First-principles data

Formula	Symmetry	Case	experimental value	Method	Remark	Result
Co2Ni2SiGe	P-6m2	-	-	PET-OMat-S (machine-learned potential)	-	volume 11 Å³ per atom
CuAl3	R-3m	+1% biaxial strain in the (11-20) plane	-	GGA-PBEsol	-	near-Fermi-level density of states (DOS, window half-width ≈ 0.2 eV) 0.356 states/eV per atom; elastic strain energy 1.328 meV atom⁻¹; average of the two in-plane principal stresses (tension taken as positive) 1.566 GPa
hexagonal MoVS2Te2	P-6m2, hexagonal	-	-	optB86b-vdW	-	near-Fermi-level density of states (DOS, window half-width ≈ 0.2 eV) 0.434 states/eV per atom; spin polarization near EF -30.39 %; maximum local spin moment 0.694 Bohr magnetons
InP	-	(001) plane strained biaxially by +3%	-	CHGNet 0.3.0 (machine-learned potential)	-	elastic strain energy 4.306 meV atom⁻¹; average of the two in-plane principal stresses (tension taken as positive) 0.805 GPa
InAs	-	(001) plane strained biaxially by -1%	-	revPBE+D3(BJ)	-	elastic strain energy 1.206 meV atom⁻¹; average of the two in-plane principal stresses (tension taken as positive) -0.707 GPa
spinel MnO2	-	-	MnO2 (pyrolusite, P42/mnm): band gap 0.25 eV	HSE	doubtful: the step to a band edge, which was taken from another method's bands, may not hold here	calculated bandgap 3.0 eV
TlSe-type TlInS2	-	-	TlInS2 (C2/c): band gap 2.2 eV (indirect)	MS2	-	calculated bandgap 1.0 eV
ZrSnS3Se	P3m1	-	-	r2SCAN+D3(BJ)	-	ρ_calc 4.509 g/cm3; mean nearest-neighbour (NN) spacing 2.593 Å; unit-cell parameter a 3.705 Å; c 11.93 Å; average distance from the Zr site to its 6 nearest neighbors 2.571 Å
rhombohedral Fe5CuO8	R-3m, rhombohedral	-	Cu0.5Fe2.5O4 (alloy, Fd-3m): saturation moment per atom 0.7 μB (saturation magnetization at 10 K)	GGA-PBE	not the ground state; doubtful	net magnetization 1.5 μB/atom
orthorhombic WMo	Cmmm, orthorhombic	-	-	GGA-PBE	without LO-TO splitting	highest-frequency Γ mode without LO–TO splitting 245 cm^-1
cubic Te	Pm-3m, cubic	at p = 4 GPa	-	GGA-PBEsol	-	near-Fermi-level density of states (DOS, window half-width ≈ 0.2 eV) 0.514 states/eV per atom; mean Fermi speed 16.67 10⁵ m/s
orthorhombic Li3Ag2F5	Immm, orthorhombic	(001) plane strained biaxially by +1.6%	-	r²SCAN	-	hole effective mass (harmonic mean over directions) 2.552 m_0
tetragonal KCuMnN2	P-4m2, tetragonal	-	-	SevenNet-0 (machine-learned potential)	-	min. optical phonon freq. at Γ (imag. as negative) 66.95 cm^-1
tetragonal GeBi2Se2Te2	I-4m2, tetragonal	-	-	r²SCAN	-	volume 31 Å³ per atom
orthorhombic LaPdGa2	Cmmm, orthorhombic	under uniaxial strain of -3% in the [001] direction, other dimensions fixed	-	GGA-PBE	-	mean nearest-neighbour (NN) spacing 2.714 Å; shortest Ga nearest-neighbour distance 2.513 Å; distance from Ga to its farthest first-shell neighbor 2.607 Å
trigonal Ag2ClI	P3m1, trigonal	-	-	GGA-PBEsol	doubtful	mean clamped-ion dielectric constant 4.985
CdI2-type HfSe2	-	(0001) plane strained biaxially by +2%	unstrained HfSe2 (P-3m1): band gap 1.31 eV (20 K, transmittance and thermoreflectance)	GW (G0W0 from PBEsol)	-	calculated bandgap 1.0 eV
trigonal W2Mo	P-3m1, trigonal	(0001) plane strained biaxially by +1.5%	-	GGA-PBEsol	-	near-Fermi-level density of states (DOS, window half-width ≈ 0.2 eV) 0.507 states/eV per atom; mean Fermi speed 7.615 10⁵ m/s; elastic strain energy 11.37 meV atom⁻¹; average of the two in-plane principal stresses (tension taken as positive) 7.827 GPa
cubic Rb2OsBr6	Fm-3m, cubic	-	-	r²SCAN	-	net magnetization 0.2 μB/atom
tetragonal TaNiAl2	I4/mmm, tetragonal	-	-	optB88-vdW	-	volume 15 Å³ per atom
monoclinic Ga3Nb3N8	Pm, monoclinic	(100) plane strained biaxially by +1%	-	GGA-PBE	-	elastic strain energy 1.474 meV atom⁻¹; average of the two in-plane principal stresses (tension taken as positive) 1.692 GPa
monoclinic Ga5As4Sb	Cm, monoclinic	-	-	GGA-PBEsol	doubtful: the gap is so narrow that the bands may be crossed or inverted	calculated bandgap 0.1 eV
tetragonal PdFePt3Ni3	P-4m2, tetragonal	-	-	r²SCAN	-	net magnetization 0.9 μB/atom
cubic perovskite PbSnO3	Pm-3m, cubic	-	PbSnO3 (Fd-3m): volume 15.39 Å³/atom (diffraction)	SevenNet-0 (machine-learned potential)	-	volume 14 Å³ per atom
tetragonal Ta3VS10	P4mm, tetragonal	at p = 1 GPa	-	GGA-PBE	-	volume 33 Å³ per atom
hexagonal CaPb2	P6_3/mmc, hexagonal	-	-	SevenNet-l3i5 (machine-learned potential)	doubtful: it relaxed to a cell whose proportions differ from the given one's by over 8%	elastic stiffness coefficient c11 44.90 GPa; elastic stiffness coefficient c12 44.54 GPa; elastic stiffness coefficient c13 30.31 GPa; elastic stiffness coefficient c33 31.12 GPa; elastic stiffness coefficient c44 6.69 GPa; highest zone-center phonon frequency of the computed cell 107.7 cm^-1
rhombohedral Li4TaBiV2O12	R3, rhombohedral	-	-	r2SCANh	-	calculated bandgap 2.4 eV
tetragonal HfZrAs3Se	P4mm, tetragonal	-	-	PET-OMat-S (machine-learned potential)	-	G_VRH 58.43 GPa; aggregate Young's modulus Y (VRH) 149.0 GPa; elastic stiffness coefficient c11 170.1 GPa; elastic stiffness coefficient c12 98.05 GPa; elastic stiffness coefficient c13 61.60 GPa; elastic stiffness coefficient c33 209.2 GPa
tetragonal WRuN	P4/nmm, tetragonal	under uniaxial strain of +1.2% in the [100] direction	-	vdW-DF-cx	-	near-Fermi-level density of states (DOS, window half-width ≈ 0.2 eV) 0.706 states/eV per atom
hexagonal Li2ZrMoO4	P-6m2, hexagonal	-	-	SevenNet-l3i5 (machine-learned potential)	without LO-TO splitting	highest-frequency Γ mode without LO–TO splitting 652 cm^-1
rhombohedral Zn2SnSiO6	R3, rhombohedral	(0001) plane strained biaxially by +2.4%	-	rigid-ion Morse (force field)	-	volume 11 Å³ per atom
In3GaO6	R3	-	-	GLLB-SC	-	electron band mass 0.24 m_0